Simulation summary

Task: estimate the vdW-DF-cx result for a two-dimensional (2D) nanosheet of VSnS₄ (space group No. 10) (2 ML).
Answer: E_vac − EF 5.89 eV

Q: What does PBEsol give for a phosphorus-for-selenium substitution (site 4 of 5) in a sheet of Sn₃SSe₅ (substitution level 1/15)?
A: The E_vac − EF is 5.87 eV.

Task: estimate the WC result for V₂CP MAX phase (112̄0) (4.6 Å thick layer).
Answer: E_vac − EF 4.23 eV

Q: What does PBE give for ScTiCN (112̄0) (space group No. 160) (4.7 Å thick layer)?
A: The E_vac − EF is 3.88 eV.

Task: estimate the rev-vdW-DF2 result for a two-dimensional (2D) nanosheet of NbSnS₂Se₂ (space group No. 8) (1-layer slab) (remark: doubtful).
Answer: E_vac − EF 5.67 eV

Task: estimate the PBE result for TiSi2-type titanium digermanide (1 0 0) (3.8 Å thick layer).
Answer: E_vac − EF 3.99 eV

Q: What does vdW-DF-cx give for titanium monosilicide (0 1 0) (space group No. 65) (12.7 Å thick layer)?
A: The E_vac − EF is 3.71 eV.

Task: estimate the r²SCAN result for ThNi (1 0 0) (space group No. 62) (20.8 Å thick layer).
Answer: E_vac − EF 2.61 eV

Q: What does rev-vdW-DF2 give for a two-dimensional (2D) nanosheet of NbWS₄ (space group No. 8) (2 ML)?
A: The E_vac − EF is 6.15 eV.

Q: What does PBE give for CoNiSi₄ (112̄0) (space group No. 166) (5.6 Å thick layer)?
A: The E_vac − EF is 4.71 eV.

Q: What does PBE+D3(BJ) give for a sheet of SrZrTe6 (space group Amm2) (1 layer) (remark: doubtful)?
A: The E_vac − EF is 4.30 eV.

Task: estimate the PBEsol result for ReRu (101̄0) (space group No. 166) (6.3 Å thick layer).
Answer: E_vac − EF 4.69 eV

Q: What does PBEsol give for CoCuAl (1 0 0) (space group No. 107) (7.2 Å thick layer)?
A: The E_vac − EF is 4.42 eV.

Q: What does PBE give for face-centered cubic metallic silver (1 1 1) (9.6 Å thick layer)?
A: The E_vac − EF is 4.42 eV.
Measurements on it find a work function of 4.6 eV (fcc, (111) face, 300 K, UPS secondary electron cutoff).

Task: estimate the MS2 result for a sheet of C.
Answer: E_vac − EF 4.02 eV

Q: What does PBEsol give for ScTaRu₂ (1 1 0) (space group No. 225) (4.4 Å thick layer)?
A: The E_vac − EF is 4.15 eV.

Q: What does r²SCAN give for dicobalt silicide (1 0 0) (space group No. 62) (4.8 Å thick layer) (remark: doubtful)?
A: The E_vac − EF is 4.52 eV.

Task: estimate the PBE+D3(BJ) result for a sheet of BiSbSTe2 (space group R3m) (3 layers) (remark: doubtful).
Answer: E_vac − EF 5.82 eV

Q: What does PBEsol give for La₂Al₂I (112̄0) (space group No. 194) (6.5 Å thick layer)?
A: The E_vac − EF is 3.37 eV.

Q: What does PBE give for Si₃CGe₂ (1 0 0) (space group No. 44) (5.5 Å thick layer)?
A: The E_vac − EF is 4.90 eV.

Q: What does PBE give for Al₂Ni (112̄0) (space group No. 164) (5.6 Å thick layer)?
A: The E_vac − EF is 4.23 eV.

Task: estimate the optB88-vdW result for palladium monosilicide (0 0 1) (space group No. 198) (9.8 Å thick layer).
Answer: E_vac − EF 4.75 eV

Task: estimate the PBE result for a slab cut parallel to the (101̄0) plane of Sc₂In (~9 Å thick).
Answer: E_vac − EF 3.70 eV

Task: estimate the WC result for the (111) surface of Au (space group Fm-3m) (7.1 Å film).
Answer: E_vac − EF 5.30 eV
Measurements on the (111) surface of Au (Fm-3m) find a work function of 5.5 eV ((111) face, two-photon photoemission).